DFT results

Al₆Rh₃Ni (Amm2, No. 38)
functional: r2SCAN meta-GGA
remark: doubtful: the cell and its end members may not have kept one structure
energy of mixing from Ni2Al3 and Rh2Al3 in the I4/mmm structure: 6.716 meV/atom

Ir₂Nb (Cmcm, No. 63)
functional: rSCAN
theoretical band gap: 0.00 eV

Sc3ZnAl2 (P4/mmm)
functional: HSE06 hybrid DFT
density of states within about 0.4 eV of the Fermi level: 0.396 states/eV per atom

Hf₃Te₂Se (R32, No. 155)
functional: DFT (PBEsol)
bulk modulus: 118 GPa

PtZrS₂Te₂ (P3m1, No. 156)
functional: r²SCAN+rVV10
shear modulus (Hill average): 16.85 GPa
Young's modulus (Hill average): 43.03 GPa
elastic constant C11: 101.6 GPa
elastic constant C12: 35.13 GPa
elastic constant C13: 11.35 GPa
elastic constant C33: 30.32 GPa

InMgBr₂Cl (P4/mmm, No. 123), +3% uniaxial strain along [110]
functional: LAK
theoretical smallest direct gap: 3.248 eV

Ag₂CaTe₂ (P3̄m1, No. 164)
functional: mBEEF
hole mass (harmonic mean over directions): 0.289 m_e

ZnCdTe₂ (I4̄2d, No. 122)
functional: rev-vdW-DF2
remark: doubtful: it includes the strain energy of another functional's geometry
energy of formation: -0.39 eV/atom

AlIn₇P₈ (R3m, No. 160)
functional: HSE06 hybrid DFT
theoretical band gap: 1.57 eV

RuAl (P4/mmm, No. 123)
functional: r2SCAN meta-GGA
density: 8.018 g/cm³
mean distance to the nearest neighbour: 2.583 Å
lattice constant a: 2.983 Å
lattice constant c: 2.980 Å
mean distance from the Ru site to its 11 nearest neighbours: 2.691 Å
lab value: RuAl (CsCl type (B2), Pm-3m): density = 7.87 g/cm³ (theoretical density)

W₃RuO₈ (Immm, No. 71)
functional: SG4
volume: 10.9 Å³/atom

Nb₂PbO₆ (C2/m, No. 12)
functional: rVV10
remark: doubtful: it includes the strain energy of another functional's geometry
energy of formation: -2.47 eV/atom

SrCdZn2Si2 (P-3m1)
functional: DFT (PBEsol)
bulk modulus: 61 GPa

BAl₃P₂As₂ (Pmm2, No. 25)
functional: HSE06 hybrid DFT
theoretical smallest direct gap: 1.530 eV

Ru₂Ir (Immm, No. 71)
functional: DFT (PBEsol)
volume: 13.6 Å³/atom

Ga₃Rh₂Ir (P4/mmm, No. 123)
functional: BLYP
theoretical band gap: 0.00 eV

PdZr₂N (P6₃/mmc, No. 194)
functional: MS2
volume: 15.6 Å³/atom

MgO (P4₂/mnm, No. 136)
functional: r²SCAN+D3(BJ)
volume: 12.2 Å³/atom
lab value: MgO (Fm-3m): volume = 9.34 Å³/atom (diffraction)

AlTiCo₁₀ (Imm2, No. 44)
functional: DFT (PBEsol)
volume: 10.8 Å³/atom

ZnS (P6₃mc, No. 186), +0.5% uniaxial strain along [1-100]
functional: r2SCAN meta-GGA
volume: 19.6 Å³/atom
lab value: unstrained ZnS (16-layer polytype, P63mc): volume = 19.78 Å³/atom (diffraction)

W₃TiSi₈ (Pmmm, No. 47)
functional: r2SCAN meta-GGA
volume: 13.5 Å³/atom

CdNa₂SiSe₄ (I4̄2m, No. 121)
functional: PBEsol+D4
static permittivity: 13.3

Sn₅Ge₃Si₂ (Cm, No. 8)
functional: HSE06 hybrid DFT
mean electron mass: 0.02 m_e

NbIn₃S₄ (I4̄3m, No. 217)
functional: r2SCAN meta-GGA
remark: without LO-TO splitting
top optical phonon: 423 cm-1

Mg2NF (I41/amd), +2% biaxial strain in the (110) plane
functional: PET-OMat-S (machine-learned potential)
mean lattice thermal conductivity at 300 K: 10.79 W/(m K)
lattice thermal conductivity across the c axis at 300 K: 11.99 W/(m K)
lattice thermal conductivity along the c axis at 300 K: 8.393 W/(m K)
mean lattice thermal conductivity at 300 K with a single isotope of each element: 10.95 W/(m K)

MgTiF6 (Fm-3m)
functional: r²SCAN+D3(BJ)
remark: without LO-TO splitting
top optical phonon: 687 cm-1

Sc₂SeS₂ (Fdd2, No. 43)
functional: DFT-LDA
mean electron mass: 0.38 m_e

Si₅C₃Sn₂ (Imm2, No. 44)
functional: DFT (PBEsol)
density of states within about 0.4 eV of the Fermi level: 0.260 states/eV per atom
highest zone-centre vibration of the computed cell: 880.6 cm⁻¹

Al₂Cd₂ZnS₆ (P1, No. 1)
functional: r2SCAN meta-GGA
lowest optical phonon at the zone centre (negative if imaginary): 51.77 cm⁻¹
mean electronic relative permittivity: 4.808
long-wavelength refractive index (mean over directions): 2.193

Cu₄Ni (I4/m, No. 87), +1.2% biaxial strain in the (001) plane
functional: DFT-LDA
theoretical band gap: 0.00 eV
lab value: unstrained Cu0.8Ni0.2 (alloy): band gap = 0 eV (metallic, no gap)

Hg₃CdSe₄ (Cm, No. 8)
functional: Stillinger-Weber (force field)
volume: 28.0 Å³/atom

zinc-blende SiGe (F-43m), +2.25% uniaxial strain along [110]
functional: mBEEF
theoretical band gap: 0.80 eV
lab value: Si0.5Ge0.5 (alloy, amorphous): optical gap = 1.43 eV (film, hydrogenated a-Si,Ge:H, about 50 at.% Ge, magnetron sputtered, Tauc plot)